Simulation summary

According to HSE06+D3(BJ), C12H10P2Te2 (P1) has a calculated band gap of 1.47 eV.
In experiments on SiSe2 (Ibam), a = 5.998 Å (structure determination, on the paper's own axes). In experiments on unstrained SiSe2 (Ibam), the density is 3.65 g/cm³. According to HSE06+D3, SiSe2 (Ibam) (+0.75% uniaxial strain along [100]) has a lattice constant a of 5.928 Å, a lattice constant b of 10.38 Å, a lattice constant c of 5.853 Å, a density of 3.431 g/cm³, a mean distance to the nearest neighbour of 2.275 Å and a shortest distance from Si to its first shell of neighbours of 2.275 Å.
According to r2SCAN+D3(BJ), COSe (No. 160) (remark: doubtful) has a mean electron effective mass of 1.51 m_e.
At the PET-MAD-S 1.6 (machine-learned potential) level, RbAg2TlSe2 (P-3m1) (P-3m1 order with 62% unlike pairs) shows a formation energy of -0.57 eV/atom.
According to r2SCAN+D3(BJ), montroydite (HgO) (Pnma) (-1.5% uniaxial strain along [100]) has a lowest optical phonon at the zone centre (negative if imaginary) of 35.80 cm⁻¹.
According to r²SCAN, Zr2AgAuIn4 (No. 38) has a formation energy of -0.29 eV/atom.
At the HSE12s level, CdZn (Pm-3m) (remark: doubtful) shows a mean Fermi velocity of 16.63 10⁵ m/s.
At the rigid-ion Morse (force field) level, Ca4TiSiO8 (No. 65) shows a volume of 11.7 Å³/atom.
According to SCAN, Ti2Co4InAl (No. 123) (remark: doubtful: it includes the strain energy of another functional's geometry) has a formation energy of -0.42 eV/atom.
At the LDA level, Zr2AgNi3In2 (P-4m2) (-3% uniaxial strain along [001]) shows a calculated band gap of 0.00 eV.
According to r²SCAN, HfTaNb (P3m1) has a density of states within about 0.2 eV of the Fermi level of 1.239 states/eV per atom, a mean Fermi velocity of 3.276 10⁵ m/s, a shear modulus (Hill average) of 45.97 GPa, a Young's modulus (Hill average) of 125.4 GPa, an elastic constant C11 of 213.9 GPa and an elastic constant C12 of 148.3 GPa.
At the r²SCAN level, a two-dimensional structure of Mo2S2SeTe (under an in-plane biaxial strain of +2.4%) (remark: doubtful: two programs disagree under PBEsol) shows a share of 589 nm light that the free film absorbs of 8.798 % and a share of 193 nm light that the free film absorbs of 10.10 %.
At the PBEsol level, BaSrIrO4 (No. 107) (remark: doubtful) shows an energy relative to the Cmcm order of -9.262 meV/atom.
According to PBEsol, TaPtSi (No. 63) has a bulk modulus of 244 GPa.
According to PBEsol, Cd2Zn4S5Te (No. 143) ((0001)-plane biaxial strain: -3%) has a mean electron effective mass of 0.14 m_e.
At the PBEsol level, manganese selenide (MnSe) (No. 194) (moments aligned ↑↑↓↓) shows a density of states within about 0.4 eV of the Fermi level of 0.722 states/eV per atom, a largest spin moment on one atom of 3.624 μB and an energy relative to the parallel start of -38.86 meV per Mn atom.